DFT results

crystal & space group & case & experiment & theory & remark & result \\
\hline
BaCaZn & P-3m1 & - & - & DFT-r2SCAN & the magnetic order is undecided & site magnetic moment (max.) 0.09 μB; saturation magnetization 0.02 T; magnitude of the spin polarization at the Fermi level 30 % \\
gamma-Cd(OH)2 & - & - & - & DFT-r2SCAN & - & net magnetic moment μ 0.00 μB/atom \\
Ti17Ir18Si & P4/mmm & - & - & DFT-r2SCAN & - & site magnetic moment (max.) 0.53 μB; saturation magnetization 0.00 T; magnitude of the spin polarization at the Fermi level 0.00 %; energy of the lowest non-ferromagnetic order relative to the ferromagnetic state -7 meV per magnetic atom \\
LaScN2 & R-3m & - & - & DFT-r2SCAN & - & K0 156 GPa \\
spinel CoCr2O4 & - & - & volume = 10.34 Å³/atom (diffraction) & DFT-r2SCAN & - & V/N 10.3 Å^3/atom \\
Yb2PaN3 & C2/m & - & - & DFT-r2SCAN & the magnetic order is undecided & site magnetic moment (max.) 0.36 μB; saturation magnetization 0.02 T; energy of the lowest non-ferromagnetic order relative to the ferromagnetic state 0.0 meV per magnetic atom \\
LiGdHg22Cd8S32 & P-42m & - & - & r²SCAN+rVV10 & - & K0 59 GPa \\
TlZnBO3 & P-1 & - & - & DFT-r2SCAN & - & net magnetic moment μ 0.00 μB/atom \\
CaMn2GaSiTe6 & P31c & - & - & DFT-r2SCAN & - & E_form -0.58 eV/atom \\
vaterite LuBO3 & C2/c & - & - & DD-r²SCANH with spin-orbit coupling & - & theoretical energy band gap 8.87 eV \\
Bi2CuO6 & I4/m & - & - & DFT-r2SCAN & with most of the surface rearranged & average surface energy of the equilibrium crystal shape 0.45 J/m2; Wulff area fraction of the main facet family 26 %; Wulff shape flatness 1; particle elongation (Gibbs–Wulff construction) 1.47; degree of sphericity of the equilibrium crystal habit 0.92; formation energy of a 5 nm nanoparticle -0.694 eV/atom \\
Pt27Cu5 & P4/mmm & (102) surface & - & DFT-r2SCAN & - & E_surf 1.70 J/m2 \\
CuTaO3 & C2/m & - & - & DFT-r2SCAN & - & ρ 7.07 g cm⁻³; energy relative to competing phases 42 meV/atom; cohesive energy of the solid 6.35 eV/atom \\
NdCuO3 & Pnma & - & - & DFT-HSE06 & 4f levels left out & theoretical energy band gap 1.39 eV \\
CdAs2 & I4_122 & - & - & DFT-r2SCAN & - & V/N 25.4 Å^3/atom \\
Al5Rh3O12 & R3 & - & - & DFT-r2SCAN & - & ρ 5.67 g cm⁻³; energy relative to competing phases 51 meV/atom; cohesive energy of the solid 5.78 eV/atom \\
Zn16PdTi15O48 & R3 & - & - & r²SCANh & - & theoretical band gap including spin-orbit coupling 3.33 eV; ρ 5.34 g cm⁻³; energy relative to competing phases 15 meV/atom \\
ordered Cs0.75K0.25SnP & P6_3mc & (0001) surface plane & - & DFT-r2SCAN & - & E_surf 0.34 J/m2 \\
PbSiTeO6 & P312 & - & - & DFT-r2SCAN & no self-trapped carrier was found & EST(h⁺) 0.00 eV \\
TiSiAs & P4/nmm & - & - & DFT-r2SCAN & - & shear elastic modulus 101 GPa; tensile modulus 243 GPa \\
CrB-type VB & Cmcm & - & - & DFT-r2SCAN & - & K0 288 GPa \\
Ta8Zn3 & C2/m & (001) surface & - & DFT-r2SCAN & - & WF 4.38 eV \\
CsMgAs & P4/nmm & elements: metals & - & DFT-r2SCAN & - & ΔE for the lowest-energy site swap of two unlike atoms 4.93 eV \\
ReGaSi & Fdd2 & (110) surface & - & r²SCAN+rVV10 & - & E_surf 2.30 J/m2 \\
Gd3YO6 & R-3 & - & - & DFT-r2SCAN & - & K0 142 GPa \\
ordered Mg0.5Zn0.5GaAlTeSe3 & C2 & - & - & r²SCAN+rVV10 & - & K0 41 GPa \\
Sc4Hf3O12 & P-1 & - & - & DFT-r2SCAN & - & shear elastic modulus 74 GPa; tensile modulus 192 GPa \\
Si24O48(O2) & R3m & - & - & DFT-r2SCAN & - & E_form -2.92 eV/atom \\
GaTi14NbO32 & I-4m2 & no spin & - & r²SCAN+U & - & E_form -3.21 eV/atom \\
GaTaTe2 & P-6m2 & - & - & DFT-r2SCAN & - & ρ 7.42 g cm⁻³; energy relative to competing phases 327 meV/atom; cohesive energy of the solid 3.95 eV/atom; total density of states (TDOS) at EF 0.49 per eV per atom \\
Cu2ZnSiS4 & P2_1/m & - & Cu2ZnSiS4 (Pmn21): volume = 18.26 Å³/atom (296 K, diffraction) & r²SCAN+rVV10 & - & V/N 18.3 Å^3/atom \\
KTmZrSe4 & P2/c & - & - & r²SCAN+rVV10 & - & ρ 4.88 g cm⁻³; energy relative to competing phases 10 meV/atom \\